| formula | symmetry | system | functional | remark | result | measured |
|---|---|---|---|---|---|---|
| chalcopyrite silver gallium diselenide | - | (110)-oriented surface, 4.2 Å film | SevenNet-l3i5 (machine-learned potential) | - | surface formation energy 0.23 J/m2 | - |
| CdSnSb2 | P3m1, trigonal | (11-20)-oriented surface, 6.9 Å film | optB88-vdW | - | work function Φ 4.77 eV | - |
| HfZrN | Pmn21, orthorhombic | neutral Hf-site vacancy, 24-atom cell, from the pure elements | PET-OMAD-S (machine-learned potential) | - | defect formation enthalpy ΔH_f 3.61 eV | - |
| Hf3SnS6Se2 | - | two-dimensional structure | PBEsol | - | ionization potential 6.06 eV | - |
| KNbO3 | Pm-3m | - | PBE | - | a-axis length 4.026 Å; calculated density 4.582 g/cm3; average distance from each atom to its closest neighbor 2.180 Å; average nearest-neighbor distance around Nb (CN = 6) 2.013 Å | a = 4.02 Å (E2_1 (perovskite type), listed as cubic, diffraction), density 4.634 g/cm³ (cubic perovskite, calculated from crystal structure) |
| Ga2S2Te | I41md, tetragonal | neutral S-site vacancy, 30-atom cell | PBE | - | average nearest-neighbor outward relaxation at the defect site 0.048 Å; maximum atomic displacement in the host lattice 1.023 Å | - |
| Si4Ge3Sn | P1 | neutral Si vacancy (next to 3 Si and 1 Sn), 32-atom cell | r2SCAN | - | average nearest-neighbor outward relaxation at the defect site -0.439 Å; maximum atomic displacement in the host lattice 1.878 Å | - |
| Pd5Al3 | Pbam | - | PBEsol | - | DOS near E_F (about ±0.4 eV) 0.323 states/eV per atom | - |
| Fe2CoNiB2 | Fmm2, orthorhombic | - | LDA | - | DOS near E_F (about ±0.2 eV) 1.134 states/eV per atom; degree of spin polarisation around E_F -39.37 %; largest on-site spin moment 1.038 μ_B | - |
| WMoIrCo4Cu | Pm | - | LDA | doubtful: it includes the strain energy of another functional's geometry | E_f -0.08 eV/atom | - |
| D022 NbAl3 | I4/mmm | - | PBEsol | - | volume per atom 15.7 Å^3/atom | - |
| ScInGa2O6 | P-3m1, trigonal | - | PBE | - | calculated smallest valence-to-conduction band gap at the same k-point 2.350 eV | - |
| PdPtCd4MgZn | Fmm2, orthorhombic | - | PBEsol | doubtful: it includes the strain energy of another functional's geometry | enthalpy of mixing ΔH_mix from the Pmm2 end members PdPtCd4Zn2 and PdPtCd4Mg2 -3.808 meV atom⁻¹ | - |
| rock-salt titanium mononitride | Fm-3m, cubic | - | PBEsol | - | volume per atom 9.3 Å^3/atom | volume 9.51 Å³/atom (diffraction) |
| Ti2IrPdSi4 | Pm | neutral Pd vacancy, 32-atom cell, from the pure elements | LAK | doubtful: it includes the strain energy of another functional's geometry | defect formation enthalpy ΔH_f 0.55 eV | - |
| InScN2 | Cm | (010) surface, 5.3 Å film | PBEsol | - | ionization potential 4.45 eV | - |